Computed values

crystal & symmetry & system & observed & theory & remark & result \\
\hline
MgAg2SnS4 & I-4 & - & - & HSE06 hybrid DFT & - & calculated smallest direct gap 1.965 eV \\
CuGaSn₂O₆ & R3, #146 & - & - & HSEsol+SOC & doubtful & calculated smallest direct gap 0.604 eV \\
Cs₃OI & Pm-3m, #221 & - & - & HSE06 hybrid DFT & - & calculated smallest direct gap 1.471 eV; hole mass (harmonic mean over directions) 0.982 m_e \\
RbScO₂ & P4/nmm, #129 & pressurized to 3 GPa & - & HSE06 hybrid DFT & - & calculated smallest direct gap 5.342 eV \\
C (carbon) & Fd-3m, #227 & under +1.5% shear between [110] and [001] & unstrained C (diamond, Fd-3m): smallest direct gap 7.35 eV & DD-r2SCANH & - & calculated smallest direct gap 6.916 eV \\
GaAlO₃ & R3c, #161 & - & GaAlO3 (alloy, R-3c): band gap 6.45 eV (film, XPS energy-loss onset) & DFT-LDA & - & calculated smallest direct gap 4.412 eV \\
Sc3GaAlN5 & R3m & +1.5% uniaxial strain along [0001] & - & HSEsol & - & calculated smallest direct gap 3.572 eV \\
Pb2Ge2SeTe3 & R-3m & - & - & HSE06 hybrid DFT & - & calculated smallest direct gap 0.610 eV; hole mass (harmonic mean over directions) 0.086 m_e \\
NaCl (sodium chloride) & - & under biaxial strain of +0.8% in the (110) plane & unstrained NaCl (NaCl type, Fm-3m): band gap 8.5 eV & GW (G0W0 from LDA) & - & calculated smallest direct gap 8.030 eV \\
InGaP₂ & P3m1, #156 & - & InGaP2 (alloy, F-43m): band gap 1.9 eV (295 K) & rSCAN & - & calculated smallest direct gap 1.024 eV \\
Cs2Cd2BrCl5 & Cm & - & - & evGW0@r2SCAN & - & calculated smallest direct gap 5.687 eV \\
Cs2SnHgBr6 & R-3 & +1.2% biaxial strain in the (0001) plane & - & mTASK & - & calculated smallest direct gap 1.535 eV \\
alpha-gallium telluride & - & ε = +4.5% along [010], all other strain components zero & unstrained GaTe (layered, C2/m): band gap 1.8 eV (0 K) & HSE06+D3(BJ) & - & calculated smallest direct gap 1.349 eV \\
CuBiS₂ & Pnma, #62 & [001] axis strained uniaxially by -0.8% & unstrained CuBiS2 (Pnma): band gap 1.65 eV (approximate value) & r2SCAN meta-GGA & - & calculated smallest direct gap 0.852 eV \\
PtSnSeS2 & C2/m & -2.25% biaxial strain in the (010) plane, other dimensions held & - & HSE06 hybrid DFT & - & calculated smallest direct gap 2.026 eV \\
BeZn₂CdTe₄ & P-42m, #111 & - & - & HSE06 hybrid DFT & - & calculated smallest direct gap 2.245 eV; hole mass (harmonic mean over directions) 0.279 m_e \\
CaAg₂GeS₄ & I222, #23 & [100] axis strained uniaxially by +0.75% & - & GW (G0W0 from HSE06) & - & calculated smallest direct gap 2.244 eV \\
Na2HgCl3I & P1 & on the lattice of Ag2HgCl3I & - & DD-r2SCANH & - & calculated smallest direct gap 5.208 eV \\
AlInO₂ & I4mm, #107 & [110] axis strained uniaxially by +1% & - & DD-r2SCANH & - & calculated smallest direct gap 4.368 eV \\
Na2CdBr4 & Cmmm & - & - & r2SCAN+D4 & - & calculated smallest direct gap 3.801 eV \\
HfZrS₄ & P-3m1, #164 & - & - & HSE06+D3(BJ) & - & calculated smallest direct gap 2.412 eV \\
RbBe₂F₅ & C2, #5 & under +6.75% shear between [001] and [010] & - & HISS & - & calculated smallest direct gap 10.50 eV; energy relative to the unstrained cell 2.303 meV/atom; shear stress 0.741 GPa \\
Al2BP2As & I-4m2 & -0.8% biaxial strain in the (001) plane & - & DSH & - & calculated smallest direct gap 1.697 eV \\
ScInN₂ & P4/nmm, #129 & under biaxial strain of -0.75% in the (001) plane & - & GGA-PBEsol & - & calculated smallest direct gap 0.515 eV \\